DFT results

1. Zr3NbN4 [Pm-3m]: r2SCAN meta-GGA total magnetic moment per atom 0.00 Bohr magnetons per atom
2. zabuyelite (lithium carbonate): DD-r2SCANH calculated energy band gap 10.35 eV; vs expt.: optical gap 7.5 eV (roughly, between 7.1 and 7.6 eV by the onset's assumed shape, at 295 K, by reflection electron energy loss spectroscopy)
3. K4H3(OH) [Amm2]: HSE06 hybrid DFT calculated minimum direct band gap 4.34 eV
4. K2TlSb2 [Pnma]: r2SCAN+rVV10 total magnetic moment per atom 0.00 Bohr magnetons per atom
5. K3CuMo2O8 [P21/c]: r2SCAN meta-GGA volume per atom 16.9 A^3/atom
6. RbGe3As3 [Pnma]: r2SCAN+rVV10 total magnetic moment per atom 0.00 Bohr magnetons per atom
7. Sr2Pt10H [Cmmm]: r2SCAN+rVV10, from the Fermi surface directionally averaged Drude plasma energy 4.58 eV
8. In2Pb4Sn [R-3m]: r2SCAN+rVV10 mass per unit volume 9.72 g cm⁻³, cohesive energy Ec 2.99 eV atom⁻¹, total DOS at the Fermi energy 0.50 per eV per atom
9. ZrTiN2 [I41/amd]: r2SCAN meta-GGA calculated energy band gap 0.00 eV
10. cubic NaTaO3 [Pm-3m]: r2SCAN+rVV10 total magnetic moment per atom 0.00 Bohr magnetons per atom
11. cesium silver antimony chloride double perovskite: r2SCAN meta-GGA enthalpy of formation -1.52 eV atom⁻¹
12. K2NiF4-type Sr2MoO4: r2SCAN meta-GGA mass per unit volume 5.61 g cm⁻³, energy above the convex hull of competing phases -7 meV per atom, cohesive energy Ec 5.69 eV atom⁻¹, total DOS at the Fermi energy 0.14 per eV per atom